{"formula": "PdCu3", "sg": "P63/mmc", "case": "neutral Cu vacancy, 24-atom cell", "xc": "PBEsol", "remark": "doubtful", "electronic DOS in a window of about ±0.4 eV centered on the Fermi energy [states/eV per atom]": 0.372}
{"formula": "SrIr4Zn8", "sg": "C2/m", "case": "N_{i}^0 center, 26-atom host supercell, chemical potentials taken from the elemental phases", "xc": "r2SCAN+SOC", "remark": "doubtful: it includes the strain energy of another functional's geometry", "formation enthalpy [eV]": 1.3}
{"formula": "D022 NbPd3", "sg": "I4/mmm", "case": "Re_{Pd} center (site 1 of 2), 1 out of 27", "xc": "optPBE-vdW", "remark": "doubtful: it includes the strain energy of another functional's geometry", "energy of substitution [eV]": 1.2}
{"formula": "In2Ga3As4Sb", "sg": "I-4m2", "case": "(100) surface, 8.4 Å film", "xc": "r2SCAN", "ionization potential (IP) [eV]": 4.7}
{"formula": "ScVO4", "sg": "Cmcm", "case": "Ta_{V} center, 1 out of 6", "observed": "undoped ScVO4 (I41/amd): optical gap 3.49 eV (77 K, lowest band of the luminescence excitation spectrum)", "xc": "GW (G0W0@PBEsol)", "calculated largest eigenvalue gap in the neighborhood of the Fermi level [eV]": 5.514, "calculated HOMO-LUMO energy gap ΔEHL [eV]": 5.514}
{"formula": "NaMoF6(001) surface", "sg": "Fm-3m", "case": "8.3 Å thick film", "xc": "SCAN+rVV10", "remark": "doubtful: it includes the strain energy of another functional's geometry", "surface energy [J m-2]": 0.0}
{"formula": "Pd4Cu3In2", "sg": "C2/m", "xc": "HSE06", "compression modulus [GPa]": 136}
{"formula": "TiMo2Ge6", "sg": "C222", "case": "neutral Ge vacancy (next to 5 Ge, 2 Mo and 3 Ti), 36-atom cell", "xc": "r2SCAN+SOC", "electronic DOS in a window of about ±0.4 eV centered on the Fermi energy [states/eV per atom]": 0.389}
{"formula": "La2AuAl7", "sg": "C222", "case": "Sn_{Al} center (site 5 of 5), 1 out of 21", "xc": "v2-sregTM", "electronic DOS in a window of about ±0.4 eV centered on the Fermi energy [states/eV per atom]": 0.397}
{"formula": "Sc2SiS", "case": "thin film exposing the (11-20) face, roughly 7 Å in thickness, a {110} face of the cubic parent, outermost scandium substituted with gallium", "xc": "HSEsol+SOC", "electronic DOS in a window of about ±0.2 eV centered on the Fermi energy [states/eV per atom]": 0.224}
{"formula": "Ti4InSnC2(11-20) surface", "sg": "P-6m2", "case": "7.8 Å thick film", "xc": "r2SCAN", "electronic DOS in a window of about ±0.2 eV centered on the Fermi energy [states/eV per atom]": 0.616}
{"formula": "YScN2", "sg": "I41/amd", "xc": "r2SCAN-L", "average electron effective mass [m₀]": 0.21}
{"formula": "TbIrSi3", "sg": "I4mm", "xc": "PBEsol", "a [Å]": 4.148, "unit cell dimension c [Å]": 9.752}
{"formula": "Bi2O2Se", "sg": "I4/mmm", "case": "As_{Bi} center, 1 out of 18", "xc": "HISS", "calculated largest eigenvalue gap in the neighborhood of the Fermi level [eV]": 1.822, "calculated HOMO-LUMO energy gap ΔEHL [eV]": 1.822}
{"formula": "K4AgAuBr10", "sg": "P4mm", "xc": "PBEsol", "formation enthalpy [eV atom⁻¹]": -1.1}
{"formula": "LaCr2Si2C", "sg": "P4/mmm", "observed": "a = 4.063, c = 5.43 Å (polycrystal, powder XRD)", "xc": "PBEsol", "a [Å]": 3.967, "unit cell dimension c [Å]": 5.383}
{"formula": "Rb2NaRhBr6", "sg": "P-3m1", "case": "V_{Br}^0 center, 30-atom host supercell, chemical potentials taken from the elemental phases", "xc": "PBEsol", "formation enthalpy [eV]": 2.1}
{"formula": "fluorite UO2", "case": "V_{O}^0 center, O-rich environment, 24 atoms per supercell", "xc": "SCAN+rVV10", "remark": "doubtful: it includes the strain energy of another functional's geometry", "formation enthalpy [eV]": 6.4}
{"formula": "Sr2LuNbO6 double perovskite", "case": "V_{Sr}^0 center, cell size N_atoms = 40", "xc": "r2SCAN+D3(BJ)-ATM", "net spin magnetic moment per cell [μ_B]": 2, "max. atomic spin moment ms [μ_B]": 0.223}
{"formula": "Hf2Ta2GaSi", "sg": "C2", "xc": "r2SCAN", "polycrystalline shear wave velocity [km s⁻¹]": 3.035, "Debye temperature ΘD from the average sound velocity [K]": 384.9}
{"formula": "D022 VPd3(100) surface", "sg": "I4/mmm", "case": "3.8 Å thick film", "xc": "MEAM (force field)", "remark": "not the ground state", "surface energy [J m-2]": 2.2}
{"formula": "Ta3Mo3S5NSe6", "case": "2D slab, closely spaced impurity pair", "xc": "r2SCAN", "remark": "doubtful: the cells may differ in a second way, such as a distortion that only some of them made, so their differences needn't come from the stated change", "electronic DOS in a window of about ±0.4 eV centered on the Fermi energy [states/eV per atom]": 0.377}
{"formula": "CoCu5Sn6", "sg": "R-3", "xc": "GAM", "electronic DOS in a window of about ±0.4 eV centered on the Fermi energy [states/eV per atom]": 0.458}
{"formula": "MoMn2B4(100) surface", "sg": "Immm", "case": "4.5 Å thick film", "xc": "PBEsol", "electronic DOS in a window of about ±0.2 eV centered on the Fermi energy [states/eV per atom]": 0.574, "electron spin polarization in an energy window around EF [%]": 25.82, "max. atomic spin moment ms [μ_B]": 2.478}
{"formula": "La2Ru2Ga2C", "sg": "C2/m", "xc": "MACE-MPA-0 (machine-learned potential)", "G_Hill [GPa]": 28.08, "Hill-averaged Young's modulus [GPa]": 74.82, "Poisson's ratio (Voigt–Reuss–Hill average)": 0.332, "vL (polycrystal) [km s⁻¹]": 3.851, "polycrystalline shear wave velocity [km s⁻¹]": 1.931, "Debye temperature ΘD from the average sound velocity [K]": 238.0}
{"formula": "Ba2Pd5B4", "sg": "C2/m", "case": "C_{B} center (9-fold site), 1 out of 12", "xc": "PET-OMat-S (machine-learned potential)", "energy of substitution [eV]": 0.7}
{"formula": "Ca2SrFeO6", "sg": "I4/m", "xc": "PBEsol", "a [Å]": 5.535, "unit cell dimension c [Å]": 8.333, "density [g/cm^3]": 4.157, "mean NN distance [Å]": 2.003, "mean nearest-neighbour (NN) distance of calcium for a coordination number of 12 [Å]": 2.881}
{"formula": "Sr2IrGa2", "sg": "C2/m", "case": "(010) surface, 6.5 Å film", "xc": "r2SCAN", "electronic DOS in a window of about ±0.2 eV centered on the Fermi energy [states/eV per atom]": 0.470}
{"formula": "EuMoO4Cl", "sg": "C2/m", "xc": "PBEsol", "calculated largest eigenvalue gap in the neighborhood of the Fermi level [eV]": 2.536, "calculated HOMO-LUMO energy gap ΔEHL [eV]": 0.000}
{"formula": "Fe3Al2Ge", "sg": "P63/mmc", "xc": "LDA", "remark": "doubtful: it includes the strain energy of another functional's geometry", "formation enthalpy [eV atom⁻¹]": -0.2}
{"formula": "GaAl4N5", "sg": "I4/m", "case": "(110) surface, 18.3 Å film", "xc": "r2SCAN", "surface energy [J m-2]": 2.3}
{"formula": "Ti2Nb2CN3", "sg": "C2/m", "case": "O_{N} center (next to 3 Nb and 3 Ti), 16.7% O-doped", "xc": "HSE06", "electronic DOS in a window of about ±0.4 eV centered on the Fermi energy [states/eV per atom]": 0.245}